{"formula": "cubic Bi2O3", "sg": "P23", "measured": "Bi2O3 (β, tetragonal, P-421c): band gap 2.58 eV", "xc": "HSE", "calculated least direct gap [eV]": 3.07}
{"formula": "Si3SbAs3", "sg": "C2/m", "xc": "HSE", "calculated least direct gap [eV]": 1.49, "calculated band gap with spin-orbit coupling [eV]": 1.20}
{"formula": "zinc-blende AlAs", "sg": "F-43m", "measured": "smallest direct gap 3.03 eV (zincblende, 300 K, excitonic gap, photoluminescence)", "xc": "HSE", "calculated least direct gap [eV]": 2.87}
{"formula": "monoclinic Ca2MgCrO6", "sg": "P2_1/c", "xc": "r2SCAN+U", "calculated least direct gap [eV]": 1.03}
{"formula": "CO2-V", "xc": "HSE", "calculated least direct gap [eV]": 10.27}
{"formula": "hexagonal NaTaTe2", "sg": "P6_3/mmc", "xc": "HSE", "calculated least direct gap [eV]": 1.14, "calculated band gap with spin-orbit coupling [eV]": 0.58}
{"formula": "PbO", "sg": "C2/c", "measured": "PbO (P4/nmm): smallest direct gap 2.84 eV (300 K, optical absorption); PbO (phase not stated): density 9.5 g/cm³ (given as relative density)", "xc": "HSE", "calculated least direct gap [eV]": 3.33, "density [g/cm³]": 8.28, "energy above competing phases [meV/atom]": 36}
{"formula": "mullite-type Bi2Al4O9", "measured": "density 6.12 g/cm³", "xc": "HSE", "calculated least direct gap [eV]": 4.19, "calculated band gap with spin-orbit coupling [eV]": 4.02, "density [g/cm³]": 6.21, "energy above competing phases [meV/atom]": -27}
{"formula": "CrTiO5", "sg": "Pnma", "xc": "r2SCAN+U", "calculated least direct gap [eV]": 2.36}
{"formula": "beta-CuCl", "measured": "CuCl (F-43m): band gap 3.4 eV (direct)", "xc": "HSE", "calculated least direct gap [eV]": 2.49}
{"formula": "MgCdZn2Be4Te8", "sg": "P1", "xc": "HSE", "calculated least direct gap [eV]": 2.79}
{"formula": "CoV2O4", "sg": "I41/amd", "xc": "r2SCAN+U", "calculated least direct gap [eV]": 1.19}
{"formula": "tetragonal LiCu2TaS4", "sg": "P-42m", "xc": "HSE", "calculated least direct gap [eV]": 3.29, "calculated band gap with spin-orbit coupling [eV]": 2.85}
{"formula": "cubic BaSnO3", "sg": "Pm-3m", "measured": "smallest direct gap 3.57 eV (cubic perovskite, single crystal, 300 K, STEM-EELS), band gap 3.1 eV (perovskite)", "xc": "HSE", "calculated least direct gap [eV]": 2.95, "calculated band gap with spin-orbit coupling [eV]": 2.51}
{"formula": "Na3Ca2NbO6", "sg": "Fddd", "xc": "GGA-PBEsol", "calculated least direct gap [eV]": 3.83}
{"formula": "rhombohedral Zn3B2N4", "sg": "R-3m", "xc": "HSE", "calculated least direct gap [eV]": 2.96, "density [g/cm³]": 4.00, "energy above competing phases [meV/atom]": 275}
{"formula": "Zn2AlPN4", "sg": "Pc", "xc": "HSE", "calculated least direct gap [eV]": 4.81, "density [g/cm³]": 4.87, "energy above competing phases [meV/atom]": -46}
{"formula": "rhombohedral Nb2O3", "sg": "R-3", "xc": "HSE", "calculated least direct gap [eV]": 0.62}
{"formula": "orthorhombic Ga2GeO5", "sg": "Pnma", "measured": "Ga2GeO5 (Pnnm): density 4.98 g/cm³", "xc": "HSE", "calculated least direct gap [eV]": 4.37, "density [g/cm³]": 5.07, "energy above competing phases [meV/atom]": 17}
{"formula": "Ba2CeThO6", "sg": "P21/c", "xc": "HSE", "calculated least direct gap [eV]": 4.11}
{"formula": "triclinic In7Te8I5", "sg": "P1", "xc": "HSE", "calculated least direct gap [eV]": 1.83, "calculated band gap with spin-orbit coupling [eV]": 1.60}
{"formula": "monoclinic RuOsS4", "sg": "P2_1/c", "xc": "HSE", "calculated least direct gap [eV]": 1.28, "calculated band gap with spin-orbit coupling [eV]": 0.74}
{"formula": "orthorhombic Ga3Al4SbAs6", "sg": "Imm2", "xc": "HSE", "calculated least direct gap [eV]": 1.38, "calculated band gap with spin-orbit coupling [eV]": 1.34, "density [g/cm³]": 4.44, "energy above competing phases [meV/atom]": 15}
{"formula": "rhombohedral Zn3TeO6", "sg": "R-3", "xc": "HSE", "calculated least direct gap [eV]": 3.50, "calculated band gap with spin-orbit coupling [eV]": 3.34}
{"formula": "cubic MoF6", "sg": "Im-3m", "xc": "HSE", "calculated least direct gap [eV]": 6.04}
{"formula": "hexagonal CsRbSi4O9", "sg": "P6_3", "xc": "HSE", "calculated least direct gap [eV]": 7.09}
{"formula": "monoclinic Cs3LiCu2MgTe4", "sg": "C2/m", "xc": "HSE", "calculated least direct gap [eV]": 1.90, "calculated band gap with spin-orbit coupling [eV]": 1.69}
{"formula": "K3TaNb2O9", "sg": "P-3", "xc": "HSE", "calculated least direct gap [eV]": 5.66, "calculated band gap with spin-orbit coupling [eV]": 5.54, "density [g/cm³]": 4.55, "energy above competing phases [meV/atom]": 4}
{"formula": "BaPd3O4", "sg": "Pm-3n", "xc": "HSE", "calculated least direct gap [eV]": 0.27, "calculated band gap with spin-orbit coupling [eV]": 0.20}
{"formula": "triclinic B2TeO6", "sg": "P-1", "xc": "HSE", "calculated least direct gap [eV]": 5.34}
{"formula": "orthorhombic CdAsP", "sg": "I2_12_12_1", "xc": "HSE", "calculated least direct gap [eV]": 1.76, "calculated band gap with spin-orbit coupling [eV]": 1.15}
{"formula": "hexagonal La2O2S", "sg": "P-3m1", "xc": "HSE", "calculated least direct gap [eV]": 4.45, "calculated band gap with spin-orbit coupling [eV]": 4.08}